First-principles data

[HSE06] orthorhombic ordered YTe1.25Se0.75 [Fmm2] (remark: doubtful: the cell and its end members may not have kept one structure): enthalpy of mixing ΔH_mix from the P4/nmm end members YTe2 and YSe2 = 38.82 meV per atom
[HSE06] monoclinic AlB3Ga2N2P4 [Cm], -0.75% (001) biaxial strain: length of lattice vector a = 17.27 Å, cell parameter along the b axis = 3.271 Å, lattice parameter c = 5.813 Å, crystal density = 3.745 g cm⁻³, average nearest-neighbor distance = 1.862 Å, minimum first-shell distance around Al = 2.201 Å
[r²SCAN] monoclinic Al4As2InSb3 [Cm], +2% [010] uniaxial strain, lateral dimensions fixed: energy relative to the unstrained structure = 3.679 meV per atom, uniaxial stress (+ tensile, − compressive) = 2.099 GPa
[r²SCAN] Be3MgSeTe3 [R3m], -1.6% uniaxial strain along [0001] (remark: without LO-TO splitting): highest optical phonon frequency at Γ = 543 cm^-1
[PBEsol] cubic AgCu2Ta [Fm-3m]: E_form = 0.19 eV atom⁻¹
[PET-OMat-S (machine-learned potential)] tetragonal CdS2SeZn2 [I-4m2]: orientation-averaged phonon thermal conductivity at 300 K = 11.80 W/m-K, κ_lat ⊥ c at 300 K = 12.70 W/m-K, orientation-averaged phonon thermal conductivity at 300 K for isotopically pure material = 12.27 W/m-K
[LDA] monoclinic ordered Sc0.5Al0.5N [C2/m]: theoretical direct gap E_g,dir = 1.595 eV
[TM] Nb4N2SnS [P-6m2]: mean density of states in a window of roughly ±0.2 eV centred on E_F = 0.715 states/eV per atom
[r2SCAN0] Li2MgCdSb2 [P-4m2]: theoretical energy gap = 2.41 eV
[PBEsol] TaIrCoAl [R3m]: E_form = -0.58 eV atom⁻¹
[r2SCAN-L] ScGe [Cmcm]: volume per atom = 19.0 Å³ per atom
[r²SCAN] ZnCd4S2Se3 [R3m], +2% biaxial strain in the (0001) plane, other dimensions held: wavenumber of the lowest-lying optical phonon at the Brillouin zone centre (negative if imaginary) = 27.03 cm^-1
[r²SCAN] RhCo2Al3 [P4/mmm]: net spin moment = 0.10 Bohr magnetons per atom
[r2SCAN+D3(BJ)] monoclinic Ga2In2S3Se [Cm], under biaxial strain of +3% in the (100) plane, other dimensions fixed (remark: without LO-TO splitting): highest optical phonon frequency at Γ = 321 cm^-1
[LDA] tetragonal Hf5Hg [P4/mmm]: volume per atom = 20.5 Å³ per atom
[r²SCAN] Cs2PbCl2At2 [I4/mmm], at 6 GPa: wavenumber of the lowest-lying optical phonon at the Brillouin zone centre (negative if imaginary) = 19.40 cm^-1
[HSE06] tetragonal Au2NiPdSn8 [I4/mmm]: bulk modulus = 80 GPa
[MS2] Pd3Si2 [R-3m], +2.4% biaxial strain in the (0001) plane, other dimensions held: mean density of states in a window of roughly ±0.2 eV centred on E_F = 0.487 states/eV per atom
[LDA] ZrSiC2 [P3m1]: wavenumber of the lowest-lying optical phonon at the Brillouin zone centre (negative if imaginary) = 171.3 cm^-1
[r²SCAN] tetragonal As5BGa2In2 [I-4m2], +4.5% strain applied along the [110] axis: volume per atom = 23.3 Å³ per atom
[WC] wurtzite GaP [P63mc], -1.5% (11-20) biaxial strain: theoretical direct gap E_g,dir = 1.128 eV [observed: GaP (P63mc): band gap = 2.19 eV (nanostructure, film, 10 K, photoluminescence excitation)]
[HSE06] orthorhombic Rh5Ta3 [Cmmm], under biaxial strain of +1.6% in the (001) plane, other dimensions fixed (remark: without LO-TO splitting): highest optical phonon frequency at Γ = 203 cm^-1
[r2SCAN+rVV10] tetragonal Nb2VZn [P4/mmm]: theoretical energy gap = 0.00 eV
[PET-OMat-S (machine-learned potential)] tetragonal AsIn2N [P4/mmm], P = 6 GPa: volume per atom = 17.7 Å³ per atom
[rVV10] rhombohedral BiGaGe3Te6 [R3m]: E_form = -0.14 eV atom⁻¹
[r2SCAN+rVV10] Cs2NiPdCoS4 [C2/m]: electron effective mass = 1.03 mₑ
[LDA] Mn2GaC [C2/m]: net spin moment = 0.88 Bohr magnetons per atom
[AM05] tetragonal O6TaTiV [P42nm]: largest local magnetic moment (spin contribution) = 1.650 μ_B
[optB86b-vdW] MnAlSi [I4/mmm], on the lattice of MnGaSi: mean density of states in a window of roughly ±0.2 eV centred on E_F = 0.677 states/eV per atom
[r²SCAN] tetragonal C5Si4Ti [I-4], +3.6% (001) biaxial strain: strain along the (001) plane normal = -3.325 %
[PBEsol] Hf5W [P4/mmm]: E_form = 0.11 eV atom⁻¹
[HSE06] ZrCdIn2 [P4/mmm]: wavenumber of the lowest-lying optical phonon at the Brillouin zone centre (negative if imaginary) = 105.3 cm^-1